Formula  Space group  System  lab value  Method  Remark  WF [eV]
Ga1 Nb2 Rh1  No. 47  (110)-oriented surface, d_slab = 4.6 Å  -  PBE  -  4.64
alpha-Hf  -  (11-20)-oriented surface, d_slab = 8.0 Å  Hf (P63/mmc): work function = 3.53 eV (thermionic)  PBE  -  3.16
Mg2Sc  P63/mmc  (10-10) surface, 5.5 Å film  -  r2SCAN  -  3.53
perovskite YTiO3  Pnma  (001) surface, 10.4 Å film  -  PBEsol  -  3.06
Al2 Pt1  No. 140  (100)-oriented surface, d_slab = 12.2 Å  -  PBE  -  4.01
rutile VO2  P42/mnm  (100) surface, 11.3 Å film  VO2 (P21/c): work function = 4.81 eV  PBEsol  -  5.76
fluorite-type NiSi2  -  (111)-oriented surface, d_slab = 18.7 Å  NiSi2 (Fm-3m): work function = 5.03 eV  PBEsol  -  4.60
Al1 Ru1  -  slab model of the (110) surface, roughly 12 Å in thickness, outermost Al sites occupied by Zr  -  rev-vdW-DF2  -  4.55
ordered Ta0.5Nb0.5C  No. 166  (11-20)-oriented surface, d_slab = 9.4 Å  -  WC  -  3.74
TaWTe3S  -  sheet  -  LDA+SOC  doubtful  5.29
C1 N1 Nb2  No. 59  (010)-oriented surface, d_slab = 4.4 Å  -  PBEsol  -  3.41
CaF2-type CoSi2  -  (111)-oriented surface, d_slab = 12.3 Å  CoSi2 (Fm-3m): work function = 4.62 eV (polycrystal)  vdW-DF-cx  -  5.13
IrCo2  P-3m1  (11-20) surface, 6.6 Å film  -  r2SCAN  -  4.58
Cr1 Ni1 Te2  No. 164  (11-20)-oriented surface, d_slab = 8.0 Å  -  PBE  -  4.58
CuAl2-type Ta2Ni  -  (101)-oriented surface, d_slab = 7.5 Å  -  LDA  -  4.57
As4 Hf1 Mo1  No. 8  (010)-oriented surface, d_slab = 10.1 Å  -  optB88-vdW  -  4.65
C3 N1 Ti4  No. 166  (11-20)-oriented surface, d_slab = 4.5 Å  -  PBEsol  -  3.95
Co3 Ge2  No. 187  (11-20)-oriented surface, d_slab = 7.7 Å  -  PBE  -  4.79
C  No. 166  nanosheet, 1 monolayer  C (graphene, P63/mmc): work function = 4.31 eV (monolayer, film, 300 K, scanning Kelvin probe microscopy with gold-calibrated tip)  r2SCAN  -  4.30
NaBi  -  (110) film, about 12 Å thick ({100} on the underlying cubic axes), with Ag for the outermost Na  -  PBE+rVV10L  -  4.47
D019 Zr3Al  -  (0001)-oriented surface, d_slab = 10.0 Å  -  optB86b-vdW  -  4.18
P1 Ru1  -  slab model of the (100) surface, roughly 8 Å in thickness, outermost P sites occupied by Sb  -  PBEsol  -  4.42
CrSiTe3  -  neutral Cr vacancy in a sheet, 30-atom cell  -  PBEsol  -  5.11
Co1 Fe2 Mn1  No. 156  (11-20)-oriented surface, d_slab = 4.9 Å  -  PBE  doubtful: the cells may differ in a second way, such as a distortion that only some of them made, so their differences needn't come from the stated change  4.33
ordered PtGe0.5Si0.5  -  slab model of the (100) surface, film thickness ca. 7 Å, Miller indices {110} in the underlying tetragonal lattice, Zr substitution at the outermost Ge positions  -  PBEsol+SOC  -  3.14
Au2 Cu1 Pt3  -  slab model of the (100) surface, thickness t ≈ 9 Å (ordered-cell indices)  -  PBE  -  5.29
LiAuAsCl  Pmmn  (010) surface, 9.5 Å film  -  r2SCAN+SOC  -  4.71
Se3 Sn2 Te3 Zn2  No. 8  nanosheet, 1 monolayer  -  PBE+D3(BJ)  doubtful  4.72
Pd2 Rh1  -  slab model of the (0001) surface, thickness ≈ 14 Å, indexed as {111} in the underlying cubic cell  -  PBEsol  -  5.21
Cr2 P3 W1  No. 187  (11-20)-oriented surface, d_slab = 6.2 Å  -  PBE  doubtful  4.57
Ni3Cu2  I4/mmm  (110) surface, 7.0 Å film  -  PBEsol  -  4.91
MoSi2-type Ti2Zn  I4/mmm  (110) surface, 6.4 Å film  -  RPBE  -  3.29